Computed values

crystal  space group  system  method  remark  result  experiment
K2AgCuTe2  P-6m2  -  mBEEF  -  volume 31 A^3/atom  -
monoclinic ordered InSbSe0.5S0.5Te2  Cm, No. 8  -  r2SCAN+D3(BJ)  -  mean interatomic distance between selenium and its 6 nearest neighbouring atoms 2.975 Å; mean interatomic distance between sulfur and its 6 nearest neighbouring atoms 2.949 Å  -
tetragonal ordered Cd0.2Zn0.8Se  I-4m2, No. 119  -  PBEsol  -  formation energy -0.6 eV/atom  -
rock-salt indium monoarsenide  -  -  HSE06  -  density of states N(E) averaged over approximately E_F ± 0.4 eV 0.404 states/eV per atom; highest zone-center phonon frequency of the computed cell 180.0 cm⁻¹  -
hexagonal IrMnV  P63/mmc, No. 194  -  r²SCAN  -  volume 13 A^3/atom  -
B1 cadmium(II) selenide  -  under an applied pressure of 2 GPa  PBEsol  -  density of states N(E) averaged over approximately E_F ± 0.2 eV 0.306 states/eV per atom; average electron speed at the Fermi level 4.371 10⁵ m/s; VRH shear modulus G 32.37 GPa; isotropic Young's modulus in the Voigt–Reuss–Hill (VRH) scheme 85.72 GPa; second-order elastic constant C11 142.9 GPa; second-order elastic constant C12 50.35 GPa  CdSe (P63mc) at ambient pressure: shear modulus = 15.29 GPa (polycrystal, 295 K, from pulse-echo speeds of sound), Young's modulus = 42 GPa
tetragonal CdPb4S5  I4, No. 79  -  optB86b-vdW  doubtful: it includes the strain energy of another functional's geometry  formation energy -0.7 eV/atom  -
tetragonal BiCaHMg  P4/nmm, No. 129  -  HSE06  -  volume 22 A^3/atom  -